SrBa2Te3 (space group P-3m1) was studied in optB88-vdW, where its calculated Eg equals 2.06 eV. orthorhombic CO2 (carbon dioxide) (space group Pnma) (at 3 GPa) was studied in r2SCAN-L, where its calculated Eg equals 7.04 eV. Within sX-LDA, monoclinic NaBiW2Se8 (space group C2/m) is found to have a calculated Eg of 0.17 eV. Ti2Pt3S3Se7 (space group P3m1) (at 2 GPa) was studied in r2SCAN+D3(BJ), where its calculated Eg equals 0.00 eV. Within DFT (r2SCAN), tetragonal Mn4CoAl5 (space group P4/mmm) (+1% biaxial strain in the (001) plane) is found to have a calculated Eg of 0.00 eV. As measured, Ba3V2O8 (rhombohedral, R-3m) has an optical gap of 4.0 eV (fundamental absorption boundary, optical absorption). monoclinic Ba3V2O8 (barium orthovanadate) (space group C2/m) was studied in DFT (r2SCAN), where its calculated Eg equals 4.15 eV. Cu3AlGa2Te6 (space group Cm) (Cm order with 40% unlike pairs) was studied in hybrid DFT (HSE06), where its calculated Eg equals 0.00 eV. FeCo4Ni (space group P6/mmm) was studied in PBEsol+DMFT, where its calculated Eg equals 0.00 eV. Within HISS, orthorhombic NbCo6Ag5 (space group Cmmm) is found to have a calculated Eg of 0.00 eV. Within hybrid DFT (HSE06), rhombohedral Ga7P2As2Sb3 (space group R3m) (on the lattice of In7P2As2Sb3) is found to have a calculated Eg of 0.00 eV. Measurements on YNbO4 (C2/c) find an optical gap of 4.3 eV (luminescence excitation spectrum). Within hybrid DFT (HSE06), fergusonite yttrium niobate is found to have a calculated Eg of 5.27 eV. orthorhombic Co5Pt6 (space group Immm) was studied in HSEsol (remark: doubtful: it relaxed to a cell whose proportions differ from the given one's by over 8%), where its calculated Eg equals 0.00 eV. Hf2ZrNi4Sb4 (space group I-42m) was studied in hybrid DFT (HSE06), where its calculated Eg equals 0.87 eV. Within ωB97X, rhombohedral Ga3Al4P6As (space group R3m) (+3.6% biaxial strain in the (0001) plane) (remark: doubtful: the result may have an error that comes from the set-up or the analysis) is found to have a calculated Eg of 9.71 eV. Within HSE06+D3(BJ), monoclinic Ga2Sc2Se3Te3 (space group P2/m) is found to have a calculated Eg of 0.00 eV. As measured, unstrained AgInSe2 (chalcopyrite, I-42d) has a band gap of 1.2 eV (298 K). Within PBE0, chalcopyrite AgInSe2 (space group I-42d) (+1% biaxial strain in the (110) plane, other dimensions held) is found to have a calculated Eg of 1.55 eV. Within evGW0@r2SCAN, cubic Pb2YSbO6 (space group Fm-3m) (on the lattice of Ba2YSbO6) is found to have a calculated Eg of 2.67 eV. tetragonal CaAl2ZrO6 (space group P4/mmm) (on the lattice of SrAl2ZrO6) was studied in HSEsol, where its calculated Eg equals 3.02 eV. tetragonal Fe7GaN2 (space group P4/mmm) was studied in hybrid DFT (HSE06), where its calculated Eg equals 0.00 eV. In experiments on unstrained RuGa2 (Fddd), the band gap is 0.36 eV (polycrystal, 95% dense, Arrhenius fit of resistivity above 500 K). Within B3PW91, orthorhombic RuGa2 (space group Fddd) (+0.5% biaxial strain in the (001) plane) is found to have a calculated Eg of 1.01 eV. In the lab, Rh (Fm-3m) shows a band gap of 0 eV (a metal, no gap). bcc rhodium was studied in DFT (PBEsol), where its calculated Eg equals 0.00 eV. tetragonal W2Cu5Pt7Ni2 (space group I-42m) was studied in DFT (r2SCAN), where its calculated Eg equals 0.00 eV. monoclinic Ge8H19AlCl2N2 (space group P2_1) was studied in HSE06+D3, where its calculated Eg equals 4.10 eV. triclinic Mg2V2O7 (magnesium pyrovanadate) (space group P-1) (+3% biaxial strain in the (001) plane) was studied in M06-SX, where its calculated Eg equals 4.99 eV. tetragonal Ag2MgGeS4 (space group I-42m) was studied in hybrid DFT (HSE06), where its calculated Eg equals 1.88 eV. Within r2SCAN+D3(BJ), triclinic C14H12N2O4 (space group P-1) (+0.8% biaxial strain in the (001) plane) is found to have a calculated Eg of 3.13 eV. CdAg5Zn2 (space group I4/mmm) was studied in LDA (VWN), where its calculated Eg equals 0.00 eV. Within optB86b-vdW, monoclinic Mg4Se2I3Br (space group Cm) is found to have a calculated Eg of 2.52 eV. Measurements on Sb2O5 (phase not stated) find a band gap of 3.0 eV (anodic passive film on the metal). monoclinic Sb2O5 (antimony pentoxide) (space group C2/c) was studied in DFT (PBEsol), where its calculated Eg equals 0.61 eV. UCoP2 (space group P4/nmm) (+3% uniaxial strain along [001], other dimensions held) was studied in DFT (PBEsol), where its calculated Eg equals 0.00 eV. Within optB88-vdW, orthorhombic BaPb3S4 (space group Cmmm) is found to have a calculated Eg of 0.97 eV. Within DFT (LDA), trigonal ZrTaS2Te2 (space group P3m1) is found to have a calculated Eg of 0.00 eV.